Zn3PbTe4 (P-43m) was studied in DFT-r2SCAN (remark: doubtful: the gap is so narrow that the bands may be inverted), where its effective mass of electrons equals 0.16 m0. PdFe8 (I4/mmm, No. 139) was studied in PBEsol+DMFT, where its highest long-lived on-site d-electron moment in the paramagnetic (PM) phase equals 2.165 μB and its largest instantaneous d-shell magnetic moment equals 2.553 μB. Within DFT-HSE06, NiAuIn (Imma, No. 74) (+3% strain applied along the [010] axis) is found to have a V/N of 18.6 Å³/atom. Within DFT-r2SCAN, Ba4CoCuO6 (C2/m, No. 12) is found to have a formation energy from the elements of -2.26 eV per atom. Within DD-RSH-CAM+SOC, Ba2CN2Br2 (C2/m) (-1.5% biaxial strain in the (001) plane) is found to have a theoretical minimum vertical band gap of 6.687 eV. Within rMGGAC, Li2Al2Se3Te (C2, No. 5) (remark: doubtful) is found to have a harmonic mean of the directional hole effective masses of 0.729 m0. Within WC, Sr2CuAg3Te4 (C222, No. 21) (remark: doubtful: it includes the strain energy of another functional's geometry) is found to have an excess enthalpy over a mechanical mixture of I4/mmm SrAg2Te2 and I4/mmm SrCu2Te2 of 15.22 meV atom⁻¹. A15 Nb3Si (-0.5% strain applied along the [110] axis) was studied in DFT-PBEsol, where its V/N equals 16.2 Å³/atom. In experiments on unstrained Nb3Si (Pm-3m), the volume is 18.79 Å³/atom (diffraction). Within DFT-r2SCAN, Ba2InO4 (I4/mmm, No. 139) is found to have an a-axis length of 4.223 Å, a unit-cell parameter c of 13.27 Å, a mass density of 6.365 g/cm3 and an average nearest-neighbour interatomic distance of 2.255 Å. Within r2SCAN+SOC, Lu4S4TeSe (C2/m, No. 12) is found to have a formation energy from the elements of -2.16 eV per atom. Lu2O2Te (P-3m1, No. 164) (cell parameters taken from Lu2O2Se) was studied in DFT-PBEsol (remark: doubtful), where its low-frequency dielectric constant equals 13.2. YLu3C2F4 (Cm, No. 8) was studied in DFT-r2SCAN, where its mass density equals 7.637 g/cm3, its average nearest-neighbour interatomic distance equals 2.332 Å, its lattice constant b equals 3.485 Å, its unit-cell parameter c equals 6.034 Å and its average Y-site bond length (6 nearest neighbors) equals 2.400 Å. Within DFT (LDA), Cu2CrS4 (P-42m, No. 111) (+2% biaxial strain in (001), no Poisson relaxation) is found to have a strain energy of 6.015 meV atom⁻¹ and an average in-plane stress (σ_xx + σ_yy)/2 (tensile > 0) of 2.777 GPa. Within DFT-r2SCAN, Nb2ZnC (P6_3/mmc, No. 194) (+2% (10-10) biaxial strain) is found to have a near-Fermi-level density of states (DOS, window half-width ≈ 0.2 eV) of 0.321 states/eV per atom, a strain energy of 10.22 meV atom⁻¹ and an average in-plane stress (σ_xx + σ_yy)/2 (tensile > 0) of 5.717 GPa. Within WC, CoNi2Ga (P4/mmm) is found to have a net spin moment of 0.48 μ_B/atom. ZrVN (P3m1, No. 156) was studied in DFT-HSE06, where its formation energy from the elements equals -1.01 eV per atom.